Calculated properties

## half-Heusler TiNiGe [F-43m]
rSCAN results
computed direct gap E_g,dir: 1.628 eV

## zinc-blende CdSe [F-43m], +2.25% shear strain between [001] and [110]
HSEsol results
computed direct gap E_g,dir: 1.323 eV
experiment: unstrained CdSe (zincblende, F-43m): band gap = 1.7 eV (300 K)

## copper (Cu)
DFT-PBEsol results
remark: doubtful
longitudinal sound velocity v_l (polycrystalline): 5.316 km s⁻¹
speed of sound (shear waves, polycrystal): 2.565 km s⁻¹
θ_D from elastic constants: 382.9 K
experiment: longitudinal speed of sound = 4800 m/s (298 K, approximate typical value), transverse speed of sound = 2325 m/s (293 K), Debye temperature = 315 K (fcc, mean value)

## cubic GeTe [Fm-3m]
DFT-PBE results
isotropic Poisson ratio (VRH): 0.169
longitudinal sound velocity v_l (polycrystalline): 4.131 km s⁻¹
speed of sound (shear waves, polycrystal): 2.608 km s⁻¹
θ_D from elastic constants: 284.9 K
experiment: GeTe (R3m): Poisson's ratio = 0.27 (resonant ultrasound spectroscopy at room temperature), Debye temperature = 166 K (calorimetric, low-temperature limit); GeTe (rhombohedral, R3m): longitudinal speed of sound = 3.384 km/s (ceramic, 300 K, ultrasonic flaw detector), transverse speed of sound = 1.959 km/s (ceramic, 300 K, ultrasonic flaw detector)

## ordered W0.5Mo0.5S2 [P-3m1], at the lattice parameters of WMoSe4
r2SCAN+rVV10 results
computed direct gap E_g,dir: 1.059 eV
experiment: unstrained W0.5Mo0.5S2 (alloy, P63/mmc): smallest direct gap = 1.85 eV (photoluminescence)

## AuGaTe2 [P-3m1]
r2SCAN+rVV10 results
average volume per atom: 24.5 Å³/atom

## Ru3Sb4 [C2/m], uniaxial strain ∥ [010]: +2.25%, transverse dimensions constant
PET-OMAD-S (machine-learned potential) results
ΔE vs. the undeformed cell: 6.413 meV atom⁻¹
uniaxial normal stress (compression negative): 4.591 GPa

## TaWCo6 [P-6m2], under biaxial strain of -0.75% in the (11-20) plane
EAM (force field) results
average volume per atom: 12.3 Å³/atom

## Na2LiTlF6 [Fm-3m]
DFT-PBE results
average volume per atom: 14.5 Å³/atom

## CoNi2Fe [I-4m2]
PET-OMat-S (machine-learned potential) results
elastic modulus C44: 135.4 GPa
isotropic Poisson ratio (VRH): 0.294
longitudinal sound velocity v_l (polycrystalline): 5.791 km s⁻¹
speed of sound (shear waves, polycrystal): 3.129 km s⁻¹
θ_D from elastic constants: 467.2 K

## In5GaN6 [P3m1], uniaxial strain ∥ [0001]: +1%, transverse dimensions constant
GFN1-xTB (tight binding) results
ΔE vs. the undeformed cell: 0.731 meV atom⁻¹
uniaxial normal stress (compression negative): 1.406 GPa

## YAuTi2O6 [Pmn21]
DFT-PBEsol results
hole conductivity effective mass (directional harmonic mean): 2.845 mₑ